First-principles data

Heusler TaRu2Al (#225) | GGA-PBEsol | volume: 14 Å³ per atom
Hf2Ga (I4/mcm) | SevenNet-l3i5 (machine-learned potential) | volume: 20 Å³ per atom [experimental value: volume = 19.74 Å³/atom (diffraction)]
Se (C2) | DFT-LDA | volume: 23 Å³ per atom [experimental value: Se (P21/c): volume = 28.47 Å³/atom (173 K, diffraction)]
Cs2Pd2PtSe4 (#69) | DFT-LDA | volume: 27 Å³ per atom
magnesiochromite (MgCr2O4) | rigid-ion Morse (force field) (remark: not the ground state) | volume: 11 Å³ per atom [experimental value: volume = 10.33 Å³/atom (diffraction)]
ordered Al0.25Ga0.75P (#215) | GGA-PBE | volume: 21 Å³ per atom
VO2(B) (#12) | GGA-PBE | volume: 11 Å³ per atom [experimental value: volume = 11.42 Å³/atom (diffraction)]
CoNi2 (#164) | MEAM (force field) | volume: 11 Å³ per atom
InAl3N2AsP (Pm) | PET-MAD-S 1.6 (machine-learned potential) | volume: 17 Å³ per atom
AgRh3 (Pm-3m) | GGA-PBEsol | volume: 14 Å³ per atom
CsInI2 (P-3m1) | PET-OMAD-S (machine-learned potential) | volume: 47 Å³ per atom
InBGaAl2P5 (#160) | GFN1-xTB (tight binding) | volume: 21 Å³ per atom
SnGe3 (P3m1) | MACE-MPA-0 (machine-learned potential) | volume: 26 Å³ per atom
TaW2 (#69) | GGA-PBE | volume: 17 Å³ per atom
ordered Zn0.25Cd0.75Te (#215) | bond-order (force field) | volume: 32 Å³ per atom
ordered W0.5Mo0.5Si2 (#65) | r²SCAN | volume: 13 Å³ per atom